Simulation summary

Ag15BCd8Ge7Se32Zn [No. 1], (101) slab by DFT (r2SCAN) -> surface energy per unit area 0.3 J m⁻²
Li2Cr2O7 [C2/m] by r²SCAN+rVV10 -> average volume per atom 14 Å³/atom
ClF6LaTi [No. 194] by DFT (r2SCAN) -> ε∞ (r2SCAN) 2.84
Ti3Si2N6 [R-3m] by DFT (r2SCAN) -> average volume per atom 10 Å³/atom
La2O7Pt2 [No. 227] by hybrid DFT (HSE06) -> calculated direct band gap 2.92 eV
Rh2AlGe2 [P-3m1] by DFT (r2SCAN) -> incompressibility 159 GPa
As2K2Pd [No. 63] by r²SCAN+rVV10 -> ρ_calc 4.06 g/cm³, energy above the convex hull of competing phases -69 meV per atom, cohesive energy (E_coh) 3.10 eV atom⁻¹
Ge3Sc4Ti [No. 162] by DFT (r2SCAN) -> shear modulus of elasticity 74 GPa, modulus of elasticity 176 GPa
ScFe2Co4Pt9 [P4/mmm], (114) surface by DFT (r2SCAN) (remark: on (114), O next to Sc, H to Pt) -> EFS(H2O dissociation, adjacent fragments, r²SCAN) -1.28 eV
As6CoPd2 [No. 61] by DFT (r2SCAN) -> incompressibility 127 GPa
LuO4Pu [No. 12] by DFT (r2SCAN) -> ρ_calc 10.95 g/cm³, energy above the convex hull of competing phases 19 meV per atom, cohesive energy (E_coh) 6.61 eV atom⁻¹
trippkeite (As2CuO4) by r²SCAN+U -> formation energy per atom -1.2 eV atom⁻¹
La12BiNb3O28 [P1] by hybrid DFT (HSE06) -> formation energy per atom -3.2 eV atom⁻¹
Ba4Bi3SbSr4Te2 [No. 5] by hybrid DFT (HSE06) -> calculated direct band gap 1.62 eV, calculated Eg (with SOC) 1.19 eV
In2TiO5 [Pnma] by hybrid DFT (HSE06) -> calculated direct band gap 3.77 eV
K2S [Amm2] by r²SCAN+rVV10 -> formation energy per atom -1.3 eV atom⁻¹; vs observed: K2S (Fm-3m): formation enthalpy = -380.6 kJ/mol (powder, 298.15 K, National Bureau of Standards selected value from evaluated thermochemical measurements)